Simulation summary

crystal, space group, system, method, remark, result, experiment
skutterudite CeFe₄P₁₂, -, -, r2SCAN+rVV10, -, total magnetic moment per atom 0.0 μ_B/atom, -
orthorhombic CuFe₂S₃, -, -, PBE+D3, D3 may have made this false, spin magnetic moment of Fe 2.53 μ_B, "ordered moment 3.2 μB (for Fe, roughly)"
As₂Cd₄I₃, Pa3̄, -, rev-vdW-DF2, -, cell parameter a 13.101 Å, "a = 12.993 Å (single crystal, X-ray diffraction)"
cubic iron disulfide, -, on the r2SCAN+D4 structure, r2SCAN, -, high-frequency relative permittivity 15.1, electronic permittivity 21.32 (infrared reflectivity oscillator fit)
CeRu4P12, Im-3, -, HSE06+D3, -, cell volume per atom 15 Å^3/atom, -
monazite-type strontium chromate, -, -, LDA, -, cell volume per atom 13 Å^3/atom, volume 14.26 Å³/atom (diffraction)
layered LiO₂V, -, -, HSEsol, -, calculated minimum direct band gap 2.82 eV, -
eta-AuSn₄, Ccce, -, PBE0, -, cell volume per atom 25 Å^3/atom, AuSn4 (Aea2): volume 24.84 Å³/atom (diffraction)
Tl₃PS₄ (thallium tetrathiophosphate), Pnma, -, rVV10, -, cell volume per atom 28 Å^3/atom, volume 26.53 Å³/atom (diffraction)
alpha-titanium(III) oxide, -, -, revTPSS, -, C33 312 GPa; C44 97.8 GPa; C66 87.2 GPa, -
Li2ZnSnSe4, Pc, on the r2SCAN structure, an optimally tuned hybrid with spin-orbit coupling, -, calculated VBM–CBM gap 3.1 eV, band gap 2.0 eV (monoclinic)
chalcopyrite silver gallium selenide, -, on the r2SCAN structure, r2SCANh, -, calculated VBM–CBM gap 1.4 eV, "band gap 1.81 eV (298 K, direct)"
LiGaS₂ (lithium thiogallate), Pna2₁, on the r2SCAN structure, G0W0 from r2SCAN, -, calculated VBM–CBM gap 4.9 eV, band gap 4.15 eV
ceria (CeO₂), -, -, AM05, -, cell parameter a 5.404 Å, "a = 5.411 Å (fluorite, powder, after six TPR/OSC redox cycles, XRD)"
Au₃Ho, Pmmn, -, r2SCAN+D4, -, cell parameter a 4.976 Å; lattice constant b 6.090 Å; c-axis length 5.086 Å, "a = 4.966, b = 6.06, c = 5.086 Å (diffraction, on the paper's own axes)"
O₁₁Pr₂Te₄, C2/c, on the r2SCAN structure, DD-RSH-CAM, 4f levels left out, calculated minimum direct band gap 5.91 eV, -